Computed values

crystal	symmetry	system	theory	remark	result	measured
K6Cl5Br	C2/m	-	PBE	-	G_Hill 10.18 GPa; polycrystalline Young's modulus (Hill) 25.82 GPa	-
orthorhombic Ga2AlSb3	C222_1	Mg_{Ga} center (site 1 of 2), 12.5% Mg	PBEsol+D3(BJ)	-	computed largest energy gap near the Fermi level 0.356 eV; computed HOMO-LUMO gap 0.000 eV	-
zinc blende GaSb	F-43m	(110)-oriented surface, 6.5 Å film	LAK	doubtful: it includes the strain energy of another functional's geometry	surface energy σ 0.6 J m-2	-
Co4HfZrSi4	P4/mmm	Ge substituting for Si (site 2 of 2), 25% Ge	SCAN	-	density of states within about 0.4 eV of the Fermi energy 0.488 states/eV per atom	-
tetragonal InGa2AlAs4	P-4m2	neutral V_{In} center, 64-atom cell	PW91	-	computed largest energy gap near the Fermi level 0.396 eV; computed HOMO-LUMO gap 0.000 eV	-
rhombohedral HfNbCN	R3m	(11-20)-oriented surface, 6.4 Å film	r2SCAN	-	vacuum work function 3.5 eV	-
monoclinic As4P	Cm	Sb_{As} center (site 3 of 8), 1 in 24	PET-OMAD-S (machine-learned potential)	doubtful: it includes the strain energy of another functional's geometry	energy of substitution 0.2 eV	-
hexagonal WMoTe4	P-6m2	neutral V_{Te} center (next to 3 W), 24-atom cell, from the pure elements	rev-vdW-DF2	-	defect formation energy 2.8 eV	-
LiCrRu2	Fm-3m	(110) surface, 10.3 Å film	PBEsol	doubtful: it includes the strain energy of another functional's geometry	surface energy σ 2.5 J m-2	-
NaLiNb2O6	R3	neutral Li vacancy, 40-atom cell, from the pure elements	MACE-MPA-0+D3(BJ) (machine-learned potential)	-	defect formation energy 4.5 eV	-
tetragonal InGa4AsP4	I-4	-	PET-OMat-S+D3(BJ) (machine-learned potential)	-	K_0 75 GPa	-
monoclinic ZrTiSi2	P2_1/m	(010)-oriented surface, 7.4 Å film	BLYP	doubtful: it includes the strain energy of another functional's geometry	surface energy σ 1.3 J m-2	-
anatase-type SnO2	I41/amd	(110) surface, 4.3 Å film	HSE06@PBE	-	VBM depth below vacuum 7.7 eV	SnO2 (rutile, P42/mnm): ionisation energy 8.5 eV
Al	-	(311)-oriented film, about 11 Å thick, with In for the outermost Al	PBEsol	-	computed energy band gap 0.0 eV	-
CoSe	P4/nmm	sheet, 1 layer	PBE+D3(BJ)	-	vacuum work function 4.3 eV	-
RbCdF3	Pm-3m	-	RPBE	-	G_Hill 18.36 GPa; polycrystalline Young's modulus (Hill) 48.71 GPa; stiffness matrix element C11 88.91 GPa; stiffness matrix element C12 25.72 GPa; stiffness matrix element C44 12.56 GPa; isotropic Poisson ratio (VRH) 0.327	shear modulus 25.7 GPa (cubic perovskite, 298 K, Hill average of single-crystal elastic constants, ultrasonic pulse), C11 109.6 GPa, C12 37.3 GPa, C44 20.4 GPa, Poisson's ratio 0.316 (cubic perovskite, 298 K, Hill average of single-crystal elastic constants, ultrasonic pulse)
TaAl3	-	(100) film, about 8 Å thick, with Ga for the outermost Al	PBE	-	vacuum work function 4.4 eV	-
hexagonal Mn3Sn	P6_3/mmc	-	PBEsol	-	unit-cell parameter a 5.366 angstrom; lattice parameter c 4.248 angstrom; ρ 8.888 g/cm^3; mean NN distance 2.494 angstrom; shortest interatomic distance 2.429 angstrom	-
tetragonal LiPt6Pd	P4/mmm	neutral V_{Pt} center (next to 4 Pd and 8 Pt), 32-atom cell, from the pure elements	PBE	-	defect formation energy 1.3 eV	-
SnSiO4	P321	-	SevenNet-l3i5 (machine-learned potential)	-	maximum zone-centre phonon frequency ω_max of the modelled cell 1139 cm⁻¹	-
rhombohedral Li5TlIn	R3m	-	PBE	-	density of states within about 0.4 eV of the Fermi energy 0.347 states/eV per atom	-
cubic Ba2RuSnO6	Fm-3m	-	LDA	-	enthalpy of formation -2.3 eV per atom	-
monoclinic TiW2	C2/m	(100)-oriented surface, 3.9 Å film	r2SCAN	-	density of states within about 0.2 eV of the Fermi energy 1.131 states/eV per atom	-
pyrite PdSe2	-	Cu_{Pd} center, 25% Cu	SCAN	-	density of states within about 0.4 eV of the Fermi energy 0.555 states/eV per atom	-
cubic Na3LiI4	Pm-3m	-	PBEsol	-	atomic volume 31 Å³ per atom	-
rhombohedral Mg4InSb	R-3m	(11-20)-oriented surface, 7.1 Å film	MACE-MPA-0 (machine-learned potential)	-	surface energy σ 0.5 J m-2	-
MgSn2Br6	P-31m	-	PBEsol	doubtful	orientationally averaged electronic relative permittivity ε_r,∞ 5.512; zero-frequency electronic refractive index (directional average) 2.348	-
Cd2SSe	Cm	-	PBE	-	computed energy band gap 0.7 eV	-
monoclinic TaSnSe4	P2/m	neutral V_{Sn} center, 24-atom cell	PBE+D3(BJ)	-	mean outward relaxation of the nearest neighbours around the defect -0.077 angstrom; maximum atomic displacement in the host lattice 0.215 angstrom	-
monoclinic ZrO2	-	(010)-oriented surface, 10.5 Å film	PBE	-	computed energy band gap 2.0 eV	bulk ZrO2 (P21/c): band gap 5.5 eV
gamma-LiAlO2	-	Mg_{Li} center, 1 in 8	PET-OMat-S+D3(BJ) (machine-learned potential)	-	energy of substitution 1.3 eV	-
Mn2AlB2 MAB phase	-	-	PBE	-	unit-cell parameter a 2.893 angstrom; b-axis lattice constant 11.07 angstrom; lattice parameter c 2.829 angstrom	a = 2.92, b = 11.061, c = 2.896 Å (powder XRD, on the paper's own axes)